First-principles data

Compound  Symmetry  System  experiment  Theory  Remark  Result
Zr2PdSb3  P-4m2, no. 115  +3% biaxial strain parallel to (001), zero out-of-plane strain  -  MS-B86bl  -  calculated band gap 0.00 eV
Ba3GeO  Imma, no. 74  -  -  DFT-r2SCAN  doubtful: the gap is so narrow that the bands may be inverted  mean electron effective mass 0.20 m_e
WN  Pm-3m, no. 221  (001) plane strained biaxially by -2%  unstrained WN (P-6m2): volume 10.23 Å³/atom (diffraction)  DFT-PBEsol  -  volume 11.0 Å³/atom
Ta3MoW2B6  C2, no. 5  -  -  DFT-r2SCAN  -  mean distance from Mo to its 7 nearest neighbours 2.388 Å; mean distance from W to its 7 nearest neighbours 2.385 Å
TiNi4Cu  F-43m  on the lattice of ScNi4Cu  -  DFT-HSE06  -  lowest optical phonon at the zone centre (negative if imaginary) 82.60 cm⁻¹
AgMnInS3  P1, no. 1  +2% biaxial strain parallel to (001), zero out-of-plane strain  -  DFT-PBEsol  -  mean distance to the nearest neighbour 2.413 Å; shortest distance from S to its first shell of neighbours 2.349 Å; longest distance from S to its first shell of neighbours 2.566 Å
MgCd4Te5  I-4, no. 82  -  -  DFT-HSE06  doubtful: it includes the strain energy of another functional's geometry  formation energy -0.68 eV/atom
Ti4SiGe3Te4  I-42m, no. 121  -  -  DFT-PBEsol  -  density 6.979 g/cm³; mean distance to the nearest neighbour 2.694 Å; lattice constant a 5.175 Å; lattice constant c 16.84 Å; mean distance from Ge to its 8 nearest neighbours 2.652 Å; mean distance from Si to its 8 nearest neighbours 2.642 Å